Experimentally, CoPt3 (Pm-3m) has a = 3.831 Å (Cu3Au (L1_2) type, ordered at 700 C). CoPt3 (Pm-3m) was studied in PBE0, where its lattice constant a equals 3.886 Å. antifluorite Li₂Se was studied in r²SCAN+D4, where its computed E_g^dir equals 4.15 eV. When LuPd3 (Pm-3m) is measured, the volume is 16.43 Å³/atom (diffraction). Within r²SCAN0, the Lu-Pd compound LuPd₃ (Pm3̄m) is found to have a cell volume per atom of 16 Å3/atom. Within r²SCAN+rVV10, Mn₂Al₃Si₃O₁₁(OH)₃ (P2₁/m) is found to have a lattice constant a of 8.611 Å, a cell length b of 5.732 Å, a c of 9.651 Å and a unit-cell angle β of 109.06 deg. In the lab, PtHg (P4/mmm) shows a = 2.971, c = 3.825 Å (diffraction). Within AM05, the Pt-Hg compound PtHg (P4/mmm) is found to have a lattice constant a of 2.974 Å and a c of 3.863 Å. kieserite-type FeSO₄·H₂O was studied in RPBE, where its spin moment at the Fe site equals 3.39 μB. SrSn₂Se₄ (strontium tin selenide) (Fdd2) was studied in r²SCAN, corrected for spin-orbit coupling (remark: it relaxed far from the starting structure), where its formation energy per atom equals -1.0 eV/atom. Experimentally, CuSiO3·H2O (R-3) has a volume of 9.92 Å³/atom (diffraction). Within r²SCAN+D4, CuSiO₃·H₂O dioptase is found to have a cell volume per atom of 10 Å3/atom. As measured, MgB2 (P6/mmm) has a volume of 9.68 Å³/atom (diffraction). AlB2-type MgB2 (P6/mmm) was studied in rVV10, where its cell volume per atom equals 10 Å3/atom. Heusler Pd₂ZrSn was studied in r²SCAN, where its formation energy per atom equals -0.7 eV/atom. In experiments on NaClO3 (P213), the formation enthalpy is -83.6 kcal/mol (291 K). NaClO₃ (P2₁3) was studied in r²SCAN0, where its formation energy per atom equals -0.7 eV/atom. Ba2YCu4O8 (Cmmm) was studied in r²SCANh, where its formation energy per atom equals -1.9 eV/atom. K₃Ta₂AsS₁₁ (Cc) was studied in HSEsol, where its lattice constant a equals 14.256 Å, its cell length b equals 12.583 Å, its c equals 9.460 Å and its unit-cell angle β equals 99.54 deg. cubic FeS₂ was studied in PBE, where its magnetic moment per atom equals 0.0 μ_B/atom. In experiments on Tl3AsS4 (Pnma), a = 8.894, b = 10.855, c = 9.079 Å (diffraction, on the paper's own axes). Tl₃AsS₄ fangite was studied in vdW-DF2, where its lattice constant a equals 9.384 Å, its cell length b equals 11.407 Å and its c equals 9.573 Å. Within HSE06+D3, GdCd₄O(BO₃)₃ (Cm) is found to have a formation energy per atom of -2.1 eV/atom. Experimentally, PbWO4 (I41/a) has an optical gap of 4.3 eV (exciton peak from polarized reflectivity). tetragonal PbWO₄ (based on the r2SCAN crystal structure) was studied in HISS, where its computed E_g^dir equals 5.07 eV. Within PBEsol, Cr₅Si₃ (chromium silicide) (I4/mcm) is found to have a magnetic moment per atom of 0.0 μ_B/atom. In experiments on Ba2YCu3O7 (Pmmm), a = 3.82, b = 3.88, c = 11.662 Å (diffraction, on the paper's own axes). Within MS2, orthorhombic Ba₂YCu₃O₇ is found to have a lattice constant a of 3.822 Å, a cell length b of 3.867 Å and a c of 11.622 Å. Experiment gives Nb2CAs (P63/mmc) a = 3.31, c = 11.9 Å (MAX phase). Within PBE0, Nb2CAs MAX phase (P63/mmc) is found to have a lattice constant a of 3.317 Å and a c of 11.836 Å. Experimentally, WCl6 (R-3) has a = 6.088, c = 16.68 Å (α). Within MS2, WCl6 (R-3) is found to have a lattice constant a of 6.399 Å and a c of 17.395 Å. In the lab, NiO (Fm-3m) shows a static permittivity of 12 (static limit from optical data, optical measurements). NiO (Fm-3m) was studied in B3LYP, where its static dielectric constant ε_0 equals 14. Experiment gives BaS (Fm-3m) a band gap of 3.8 eV (rock salt). rock-salt BaS (geometry optimized at the r²SCAN+rVV10 level) was studied in mTASK, where its computed VBM–CBM gap equals 4.3 eV. spinel ZnCr₂S₄ was studied in SCAN, where its computed VBM–CBM gap equals 1.0 eV.